DFT results

compound, symmetry, system, measured, functional, remark, result
Pb3Zn, I4/mmm, -, -, r2SCAN, -, density of states within about 0.2 eV of the Fermi level 0.519 states/eV per atom; mean Fermi velocity 9.839 10⁵ m/s; energy relative to the Fm-3m structure -1.92 meV/atom
GeSSe, Imma, -, -, PBEsol, -, density of states within about 0.4 eV of the Fermi level 0.257 states/eV per atom
Al2GaNP2, P3m1, at a pressure of 4.5 GPa, -, PET-OMAD-S+D3(BJ) (machine-learned potential), -, volume 16.1 Å³/atom
C6Cr4MoNb, P-6m2, -, -, PBEsol, -, density 7.206 g/cm³; mean distance to the nearest neighbour 2.063 Å; lattice constant a 2.789 Å; lattice constant c 16.04 Å; mean distance from the Cr site to its 6 nearest neighbours 2.046 Å
AlB3N4, Imm2, -, -, rev-vdW-DF2, -, energy of formation -0.98 eV/atom
Co3GeSi2Ti3, P-62m, at a pressure of 12 GPa, -, PBEsol, -, volume 12.2 Å³/atom
beta′-NbRu, -, -, volume 15.21 Å³/atom (diffraction), PBE, -, volume 15.9 Å³/atom
hafnium silicon telluride, P4/nmm, +3% uniaxial strain parallel to [110], -, r2SCAN, doubtful, density of states within about 0.2 eV of the Fermi level 0.101 states/eV per atom